DFT results

At the hybrid DFT (HSE06) level, monoclinic ZrTiO4 [P2/c] shows an energy of formation of -3.37 eV per atom. As measured, ZrTiO4 (alloy, Pbcn) has a formation enthalpy of -2024 kJ/mol (298.15 K, oxide-melt solution calorimetry).
At the hybrid DFT (HSE06) level, trigonal TlTa(BO3)2 [P-3] shows a calculated band gap of 4.52 eV.
At the DFT (r2SCAN) level, tetragonal Zr2CrH6 [I4/mmm] (nonmagnetic calculation) shows an energy of formation of -0.35 eV per atom.
At the r2SCAN+rVV10 level, hexagonal Ba4OCl6 [P63mc] shows a volume of 29.3 Å³ per atom. Experiment gives it a volume of 29.31 Å³/atom (diffraction).
According to DFT (r2SCAN), cubic CsSrF3 [Fd-3m] has a density of 3.89 g/cm³ and a cohesive energy of 4.62 eV/atom.
At the DFT-PBE level, hexagonal NiP [P63/mmc] shows a volume of 12.6 Å³ per atom. Experiment gives NiP (Pbca) a volume of 12.72 Å³/atom (diffraction).
At the DFT (r2SCAN) level, cubic Sc4Ir7Ge6 [Im-3m] shows an energy of formation of -0.93 eV per atom.
At the r2SCAN+rVV10 level, La2SnTe3 [P42/nmc] shows a net moment of 0.00 μB per atom.
At the r2SCAN+U level, hexagonal CsV2F6 [P63/mmc] shows a volume of 16.7 Å³ per atom.
At the vdW-DF-cx level, SbAsP2Se6 [Cm] (no spin) shows an energy of formation of -0.07 eV per atom.
According to DFT (r2SCAN), tetragonal Pt5InP [P4/mmm] has a net moment of 0.00 μB per atom.
At the r2SCAN+D4 level, monoclinic C3N3Cl3 [C2/c] shows a density of 1.99 g/cm³ and an energy above competing phases of 102 meV/atom.